{"formula": "BiBr6Cr", "sg": "C2, no. 5", "xc": "optB88-vdW+U", "calculated VBM–CBM gap [eV]": 1.60}
{"formula": "ordered LiCd0.5Mg0.5", "sg": "F-43m, no. 216", "xc": "r²SCAN", "calculated VBM–CBM gap [eV]": 0.00}
{"formula": "As2O9S2", "sg": "P2_1/c, no. 14", "case": "under an applied pressure of 1.5 GPa", "xc": "HSE12", "calculated VBM–CBM gap [eV]": 6.45}
{"formula": "ordered Ba0.5Sr0.5TiSn2O6", "sg": "I4mm, no. 107", "xc": "evGW0@r²SCAN", "calculated VBM–CBM gap [eV]": 3.27}
{"formula": "Co3FeNi4", "sg": "Immm, no. 71", "case": "+1.6% equibiaxial strain in (100), other strain components zero", "xc": "r²SCAN", "calculated VBM–CBM gap [eV]": 0.00}
{"formula": "CGe2Si2", "sg": "Imm2, no. 44", "xc": "HSE", "calculated VBM–CBM gap [eV]": 0.00}
{"formula": "Al3Cd3Ir2Rh4", "sg": "Pmmm, no. 47", "case": "using the Ir2Rh4Al3Ga3 cell parameters", "xc": "r²SCAN+SOC", "calculated VBM–CBM gap [eV]": 0.00}
{"formula": "uranium dodecaboride", "sg": "Fm-3m, no. 225", "xc": "r²SCAN", "calculated VBM–CBM gap [eV]": 0.00, "measured": "band gap = 0 eV (a metal, no gap)"}
{"formula": "Fe5Sn", "sg": "P-3m1, no. 164", "case": "biaxial ε∥ = -4.5%, (0001) plane", "xc": "PBEsol+SOC", "calculated VBM–CBM gap [eV]": 0.00}
{"formula": "AuCu3In5Sn3", "sg": "Cm, no. 8", "xc": "BEEF-vdW", "calculated VBM–CBM gap [eV]": 0.00}
{"formula": "C4HN5", "sg": "P21/c", "xc": "DD-RSH-CAM", "calculated VBM–CBM gap [eV]": 7.04}
{"formula": "CdKS4SnTl", "sg": "I222, no. 23", "xc": "sX-LDA", "calculated VBM–CBM gap [eV]": 2.83}
{"formula": "Ba2Sc2S5", "sg": "Ima2", "case": "on the lattice of Ba2Lu2S5", "xc": "B3LYP", "calculated VBM–CBM gap [eV]": 2.97}
{"formula": "CaO3Zn2", "sg": "Immm, no. 71", "xc": "MGGAC", "calculated VBM–CBM gap [eV]": 1.99}
{"formula": "NaAgBaFeV2O8", "sg": "P3m1", "xc": "HSE", "calculated VBM–CBM gap [eV]": 2.77}
{"formula": "ordered Sc0.5Ga0.25Al0.25N", "sg": "I-4, no. 82", "case": "under uniaxial strain of -1.5% in the [110] direction", "xc": "evGW0@r²SCAN", "calculated VBM–CBM gap [eV]": 4.13}